{"formula": "GeSi2S6", "sg": "C2/c", "xc": "r²SCAN", "D_calc [g/cm³]": 2.59, "decomposition energy (negative if stable) [meV atom⁻¹]": 64, "cohesive energy [eV per atom]": 4.01}
{"formula": "Zr2TiC2", "sg": "C2/m", "xc": "r²SCAN", "magnetic moment [μB/atom]": 0.0}
{"formula": "Zr3Zn", "sg": "Pm-3m", "xc": "r²SCAN", "magnetic moment [μB/atom]": 0.0}
{"formula": "ordered Mg0.25Cd0.75S", "sg": "P-43m", "xc": "r2SCAN+rVV10", "bulk modulus B_0 [GPa]": 62}
{"formula": "CuCdAlTe3", "sg": "Cm", "xc": "the RPA on the bulk modulus (on r2SCAN's orbitals)", "RPA bulk modulus [GPa]": 53.2}
{"formula": "TiV2O7", "sg": "Pa-3", "xc": "r2SCANh", "computed direct band gap [eV]": 3.25, "D_calc [g/cm³]": 2.79, "decomposition energy (negative if stable) [meV atom⁻¹]": -19}
{"formula": "WO(PO4)", "sg": "C2/c", "xc": "r2SCAN+U", "maximum on-site magnetic moment [Bohr magnetons]": 0.44, "spontaneous magnetization [T]": 0.00, "magnetic energy difference ΔE = E_other − E_FM (lowest-energy other order) [meV per magnetic atom]": -8}
{"formula": "TaGa3", "sg": "I4/mmm", "xc": "PBEsol+DMFT at 600 K with a fixed double counting, paramagnetic", "PM-state E_gap (DMFT) [eV]": 0.0, "DFT+DMFT mass enhancement factor": 1.06, "DMFT Sommerfeld coefficient per mole of formula units [mJ/(mol K²)]": 2.0, "largest instantaneous local magnetic moment along one axis from DMFT [Bohr magnetons]": 1.68, "largest PM-state long-lived site magnetic moment along one axis calculated with DMFT [Bohr magnetons]": 0.07}
{"formula": "YSb3Te6", "sg": "R3m", "xc": "r²SCAN", "magnetic moment [μB/atom]": 0.0}
{"formula": "Sr2O(CN2)", "sg": "Pnma", "case": "(111) slab", "xc": "r²SCAN", "γ_surf [J m-2]": 0.7}
{"formula": "MnPd5H4", "sg": "Cmmm", "xc": "r²SCAN", "formation energy [eV per atom]": -0.2}
{"formula": "Mg4MnTe5", "sg": "I-4", "xc": "r2SCAN+rVV10", "D_calc [g/cm³]": 3.98, "decomposition energy (negative if stable) [meV atom⁻¹]": 11, "cohesive energy [eV per atom]": 3.24}
{"formula": "Mg2MnF6", "sg": "P-31m", "xc": "r2SCAN+DMFT at 600 K", "share of the density of states projected onto magnetic ions at the poorer gap edge in dynamical mean-field theory (0 if there is no gap or a wide band sets it) [%]": 88}
{"formula": "Cu2ZnSiTe2Se2", "sg": "C2", "xc": "r2SCAN+rVV10", "magnetic moment [μB/atom]": 0.0}
{"formula": "La12Ni6Ga", "sg": "Im-3", "case": "(321) surface, no spin", "xc": "r²SCAN", "electron work function [eV]": 2.8}
{"formula": "Zr5Co", "sg": "Cmcm", "xc": "r²SCAN", "maximum on-site magnetic moment [Bohr magnetons]": 0.94, "spontaneous magnetization [T]": 0.00, "modulus of the electron spin polarization P(E_F) [%]": 0.00, "magnetic energy difference ΔE = E_other − E_FM (lowest-energy other order) [meV per magnetic atom]": -21}
{"formula": "AgZn2AlO4", "sg": "I-42m", "xc": "r²SCAN", "D_calc [g/cm³]": 5.65, "decomposition energy (negative if stable) [meV atom⁻¹]": 91, "cohesive energy [eV per atom]": 4.41}
{"formula": "ordered K1.5Na0.5FeO4", "sg": "P-3m1", "xc": "PBEsol+DMFT at 600 K", "share of a single magnetic ion species in the poorer gap edge's states by dynamical mean field theory (DMFT) [%]": 44}
{"formula": "ZnMnSe2", "sg": "R3m", "case": "(10-14) slab", "xc": "r²SCAN", "γ_surf [J m-2]": 0.6}
{"formula": "ScCrTeO6", "sg": "P-31c", "case": "(0001) slab", "xc": "r²SCAN", "ionisation energy [eV]": 6.8}
{"formula": "MnPdSb6", "sg": "C2/m", "xc": "r²SCAN", "maximum on-site magnetic moment [Bohr magnetons]": 3.55, "spontaneous magnetization [T]": 0.00, "modulus of the electron spin polarization P(E_F) [%]": 0.00, "magnetic energy difference ΔE = E_other − E_FM (lowest-energy other order) [meV per magnetic atom]": -101}
{"formula": "La2Zn2Cl", "sg": "R-3m", "xc": "r²SCAN", "formation energy [eV per atom]": -1.0}
{"formula": "orthorhombic CaZrO3", "sg": "Pnma", "xc": "diffusion Monte Carlo on cohesion (with LDA's fixed nodes, against r2SCAN)", "cohesive energy correction ΔE_coh from diffusion quantum Monte Carlo [eV per atom]": 0.03}
{"formula": "Ba2ZnP2", "sg": "Ibam", "xc": "HSE06", "computed direct band gap [eV]": 1.39, "computed band gap in the presence of spin-orbit coupling [eV]": 1.21}
{"formula": "SrRu2B2", "sg": "Fddd", "xc": "r²SCAN", "D_calc [g/cm³]": 6.82, "decomposition energy (negative if stable) [meV atom⁻¹]": 54, "cohesive energy [eV per atom]": 5.69, "Fermi-level density of states [per eV per atom]": 0.45}
{"formula": "LaMn2Si2", "sg": "I4/mmm", "xc": "r²SCAN", "maximum on-site magnetic moment [Bohr magnetons]": 3.54, "spontaneous magnetization [T]": 0.00, "modulus of the electron spin polarization P(E_F) [%]": 0.00, "magnetic energy difference ΔE = E_other − E_FM (lowest-energy other order) [meV per magnetic atom]": -127, "experiment": "ordered moment = 2.74 μB (for Mn, 4.2 K, neutron powder diffraction), net moment = 0.688 μB/atom (give or take 0.08, the ferromagnetic component of a canted order, at 3 K, by neutron diffraction, on a powder)"}
{"formula": "Ni2PtAl3", "sg": "P4/mmm", "xc": "r2SCAN+DMFT at 600 K with a fixed double counting, paramagnetic", "PM-state E_gap (DMFT) [eV]": 0.0, "DFT+DMFT mass enhancement factor": 1.10, "largest PM-state long-lived site magnetic moment along one axis calculated with DMFT [Bohr magnetons]": 0.00}
{"formula": "LiIrSn4", "sg": "I4/mcm", "xc": "r²SCAN", "magnetic moment [μB/atom]": 0.0}
{"formula": "V4Mo2O13", "sg": "P1", "xc": "r2SCAN+U", "bulk modulus B_0 [GPa]": 69}
{"formula": "LiScF4", "sg": "I41/a", "xc": "r²SCAN", "magnetic moment [μB/atom]": 0.0}
{"formula": "Ge3TeSe2", "sg": "P3m1", "xc": "G0W0 with spin-orbit coupling", "computed band gap [eV]": 0.6}
{"formula": "MgGa2SnN4", "sg": "Pmn21", "xc": "r²SCAN", "D_calc [g/cm³]": 5.59, "decomposition energy (negative if stable) [meV atom⁻¹]": 21, "cohesive energy [eV per atom]": 4.28}